InGe₂TaTe₈ (space group Cm), under uniaxial strain of -0.75% in the [010] direction; PBE+D3(BJ); lattice constant a: 15.35 Å; lattice constant b: 3.888 Å; lattice constant c: 11.32 Å; density: 7.204 g/cm³; mean distance to the nearest neighbour: 2.754 Å; shortest distance from In to its first shell of neighbours: 2.823 Å
VS₂, 2D sheet, in the MoS₂ lattice; PBE; magnetic moment: 0.32 μB/atom
MoZr₂C₂N (space group P3m1); PET-OMAD-S (machine-learned potential); bulk modulus: 256 GPa
Cu₂Te (space group I4₁/amd); PBE; volume: 20.9 Å³/atom
Ga₃NPAs (space group Cm), under biaxial strain of +1% in the (001) plane; PET-MAD-S 1.6 (machine-learned potential); energy relative to the unstrained cell: 1.909 meV/atom; mean in-plane stress, positive in tension: 1.721 GPa
CoRh2O4 (space group Fd-3m), -2% biaxial strain in the (001) plane; mBJ; largest spin moment on one atom: 2.737 μB [lab value: CoRh2O4 (Fd-3m): ordered moment = 3.11 μB (for Co, at 4 K, by neutron diffraction, on a powder)]
Fe₂GaN (space group P2₁); PBEsol; lattice constant a: 4.361 Å; lattice constant b: 4.653 Å; lattice constant c: 4.390 Å; density: 7.818 g/cm³; mean distance to the nearest neighbour: 1.942 Å; β of the conventional cell: 111.2 °
GeCoSi (space group F-43m); PBEsol; elastic constant C44: 60.74 GPa; Drude plasma energy (mean over directions): 6.181 eV; resistivity times mean free path, ρλ (mean over directions): 8.755 10⁻¹⁶ Ω m²; Poisson's ratio (Hill average): 0.349; longitudinal speed of sound in a polycrystal: 5.869 km/s; transverse speed of sound in a polycrystal: 2.823 km/s
Fe2Co4AgSi (space group R-3m); PBEsol; magnetic moment: 1.19 μB/atom
LaLuTa₂O₈ (space group P2); MACE-MPA-0 (machine-learned potential) (remark: without LO-TO splitting); highest zone-center phonon: 772 cm-1
ZrSnSe₄ (space group P2/m), under biaxial strain of -3% in the (100) plane; PBE+D3(BJ); energy relative to the unstrained cell: 15.05 meV/atom; mean in-plane stress, positive in tension: -3.206 GPa
CdHgPF (space group P-6m2); PBE+D3(BJ); density: 7.029 g/cm³; mean distance to the nearest neighbour: 2.491 Å; lattice constant a: 4.315 Å; lattice constant c: 5.319 Å; mean distance from the P site to its 5 nearest neighbours: 2.558 Å
ordered W₀.₅Mo₀.₅SeTe (space group P3m1), under uniaxial strain of -1.6% in the [1-100] direction; PBE+D3(BJ); lowest optical phonon at the zone centre (negative if imaginary): 29.02 cm⁻¹
ordered In₀.₅Ga₀.₅AlO₃ (space group Cm), under biaxial strain of -1.5% in the (010) plane; PBEsol; hole mass (harmonic mean over directions): 2.485 m_e; energy relative to the unstrained cell: 5.515 meV/atom; mean in-plane stress, positive in tension: -5.228 GPa
In₂NSb (space group R3m), under uniaxial strain of +0.75% in the [11-20] direction; r2SCAN; lattice constant a: 3.949 Å; lattice constant c: 21.38 Å; density: 6.272 g/cm³; mean distance to the nearest neighbour: 2.349 Å; shortest distance from Sb to its first shell of neighbours: 2.760 Å; longest distance from Sb to its first shell of neighbours: 2.925 Å
Fe₅Co₄Ni (space group P4/mmm); MACE-MPA-0 (machine-learned potential); elastic constant C44: 137.6 GPa; Poisson's ratio (Hill average): 0.298; longitudinal speed of sound in a polycrystal: 6.284 km/s; transverse speed of sound in a polycrystal: 3.371 km/s; elastic Debye temperature: 493.8 K
CsVBr₃ (space group P6₃/mmc), +3% (0001) biaxial strain, out-of-plane dimension fixed; PBEsol; calculated band gap: 0.26 eV
VNbTe4 (space group P-6m2), at 4 GPa; LDA; calculated band gap: 0.00 eV
PdAuSn₈ (space group C222); r2SCAN; lattice constant a: 6.497 Å; lattice constant b: 11.68 Å; lattice constant c: 6.533 Å; density: 8.393 g/cm³; mean distance to the nearest neighbour: 2.816 Å
Mg₂GeO₄ (space group P-3m1), +1% (0001) biaxial strain, out-of-plane dimension fixed; PBE; static dielectric constant: 9.7
BaSrZrSnO₆ (space group F-43m); PBEsol; lattice constant a: 8.249 Å; density: 6.282 g/cm³; mean distance to the nearest neighbour: 2.229 Å; shortest distance from O to its first shell of neighbours: 2.055 Å; longest distance from O to its first shell of neighbours: 2.070 Å
Co₂IrNiAs₂ (space group P-62m), under biaxial strain of -2% in the (0001) plane; PBE; largest spin moment on one atom: 0.574 μB; energy relative to the unstrained cell: 4.130 meV/atom; mean in-plane stress, positive in tension: -2.164 GPa
ordered AgTa₀.₅Nb₀.₅O₃ (space group R3); PBE; lattice constant a: 5.570 Å; lattice constant c: 13.98 Å; density: 7.766 g/cm³; mean distance to the nearest neighbour: 2.033 Å; shortest distance from O to its first shell of neighbours: 1.925 Å; longest distance from O to its first shell of neighbours: 2.110 Å
MgZn₂Se₃ (space group P3m1); PBEsol; formation energy: -0.84 eV/atom
ZrSSe (space group P-6m2); PBE+D3(BJ); volume: 22.8 Å³/atom
Ge2As2Te5 (space group P-3m1), -0.75% uniaxial strain along [11-20]; HSE06@PBE; calculated band gap: 0.46 eV
Bi2Sb2SeS2Te3, sheet; r2SCAN; ionization potential: 5.55 eV
NbHf2C2N (space group P3m1); revPBE; formation energy: -1.04 eV/atom
ordered Ti₀.₅Zr₀.₅SiO₄ (space group I-4); PBE; formation energy: -2.88 eV/atom
ScAu₂FeO₄ (space group C2/m), under biaxial strain of +0.5% in the (001) plane; PBE; magnetic moment: 0.00 μB/atom
MnHfSi (space group P63/mmc); PBEsol (remark: doubtful); density of states within about 0.2 eV of the Fermi level: 1.033 states/eV per atom
SnO2 (space group P42/nmc); HSE06; calculated smallest direct gap: 2.222 eV [lab value: SnO2 (rutile, P42/mnm): band gap = 3.8 eV (powder, UV-vis-NIR diffuse reflectance)]